HSE predicts that the (001) monoclinic CsAuTeSe$_2$ surface in C2/c (10.9 Å thick layer) has a computed lowest direct band-gap energy E$_{dir}$ of 2.326 eV.
WC gives the (100) orthorhombic zinc diphosphide surface in Pna2$_1$ (9.2 Å thick layer) a computed lowest direct band-gap energy E$_{dir}$ of 1.661 eV. In the lab, bulk ZnP2 (P43212) shows a smallest direct gap of 2.46 eV (at an unstated temperature).
HSE predicts that the (001) surface of scheelite-type KTcO4 in I41/a (9.4 Å film) has a computed lowest direct band-gap energy E$_{dir}$ of 4.836 eV.
GGA-PBEsol gives the (001) surface of Li2O in P42/mnm (10.7 Å film) a computed lowest direct band-gap energy E$_{dir}$ of 3.158 eV.
HISS gives a (100)-oriented surface of AlGaSrSe4 in P4/nbm (3.8 Å thick layer) a computed lowest direct band-gap energy E$_{dir}$ of 3.826 eV.
HSE06+D3 gives a two-dimensional structure of rhombohedral Bi$_2$Se$_2$Te in R3m (3-layer slab) a computed lowest direct band-gap energy E$_{dir}$ of 0.422 eV. In experiments on bulk Bi2Se2Te (alloy, R-3m), the band gap is 0.25 eV (ARPES at 10-80 K).
HSE predicts that the (010) surface of Cd3ZnS2Se2 in Amm2 (15.8 Å film) has a computed lowest direct band-gap energy E$_{dir}$ of 1.855 eV.
r²SCAN+D3(BJ)-ATM gives the (001) monoclinic K$_2$Na$_2$ThO$_4$ surface in C2/m (14.2 Å thick layer) a computed lowest direct band-gap energy E$_{dir}$ of 2.083 eV.
WC gives RbSbTe2 in R3m a computed lowest direct band-gap energy E$_{dir}$ of 1.250 eV.
HSE06+D3 predicts that a two-dimensional structure of trigonal ordered InTe$_{0.5}$Se$_{0.5}$ in P$\bar{3}$m1 (number of layers: 1) has a computed lowest direct band-gap energy E$_{dir}$ of 1.927 eV and a reciprocal of the direction-averaged inverse hole effective mass of 0.238 m0.
HSE predicts that monoclinic Mg$_2$CdZnO$_4$ in Cm has a computed lowest direct band-gap energy E$_{dir}$ of 2.769 eV.
HSE predicts that the (100) orthorhombic CdZn$_4$SeTe$_4$ surface in Imm2 (8.6 Å thick layer) has a computed lowest direct band-gap energy E$_{dir}$ of 2.556 eV.